DFT results

With GGA-PBEsol, we obtain for a (11-20) surface slab of FrZnBi (about 9 Å thick) a CBM depth below vacuum of 2.76 eV. Calculations on Bi4Te3SeS2 in Cm with HSE06+D3 yield a calculated density of 7.354 g/cm^3, a mean nearest-neighbour (NN) spacing of 2.946 angstrom, a unit-cell parameter a of 20.29 angstrom, a b-axis length of 4.200 angstrom, a c lattice constant of 7.270 angstrom and a conventional unit cell angle β of 96.95 °. Calculations on tetragonal BaPdAgSb2 in P4/nmm with r²SCAN yield a density of states N(E) averaged over approximately E_F ± 0.4 eV of 0.366 states/eV per atom. Calculations on Cs2RuO2Cl4 in I4/mmm with HISS+SOC (remark: doubtful) yield a harmonic average of the effective mass of holes over crystal directions of 6.319 mₑ. With r²SCAN, we obtain for the (100) surface of orthorhombic PtSnS in Pca21 (15.3 Å film) (remark: doubtful: the gap is so narrow that the bands may be crossed or inverted) a calculated min. direct gap of 0.164 eV. Experiment gives RbCaF3 (Pm-3m) a band gap of 10.9 eV. With GW (G₀W₀@PBEsol), we obtain for tetragonal RbCaF3 in P4/mbm a calculated min. direct gap of 10.02 eV. Calculations on Al substituting for Cd (next to 1 S and 3 Te) in CdZn3S3Te in P3m1 (1 in 6) with rev-vdW-DF2 (remark: doubtful: it includes the strain energy of another functional's geometry) yield a ΔE_sub of 0.00 eV. Calculations on tetragonal PuSbTe in P4/nmm with r²SCAN yield a calculated VBM–CBM gap of 0.00 eV. Calculations on the (110) surface of tetragonal Rb2PdH2 in I4/mmm (9.0 Å film) with r²SCAN yield a surface energy of 0.22 J m⁻². Calculations on a substitutional Sn impurity at the Al site in monoclinic SrAlNbO5 in C2/c (1 in 4) with GGA-PBEsol yield a total spin moment per cell of 0.925 Bohr magnetons and a largest on-site spin moment of 0.101 Bohr magnetons. Experiment gives bulk V (Im-3m) a band gap of 0 eV (a metal, no gap). Calculations on the (001) surface of cubic V in Pm-3n (4.1 Å film) with r²SCAN+D3(BJ)-ATM yield a calculated VBM–CBM gap of 0.00 eV. With vdW-DF-C09, we obtain for the (001) surface of monoclinic BiGaO3 in P21/c (7.5 Å film) a calculated min. direct gap of 3.227 eV. Calculations on a substitutional Y impurity at the Sc site (site 1 of 4) in tetragonal Sc9ZrIn2 in P4/mmm (1 in 18) with PBEsol+SOC yield a ΔE_sub of 0.30 eV. With r²SCAN, we obtain for the (110) surface of tetragonal Ti3Nb2Ru5 in P4/mmm (8.7 Å film) a vacuum work function of 4.50 eV. Calculations on Ca3Ag2Ga in P4/mmm with DFT-LDA yield a bulk elastic modulus of 48 GPa. Calculations on the neutral Ge vacancy (site 3 of 3) in tetragonal Ba2InGa3Ge4 in P-4m2 (30-atom cell) with r²SCAN yield a density of states N(E) averaged over approximately E_F ± 0.4 eV of 0.350 states/eV per atom.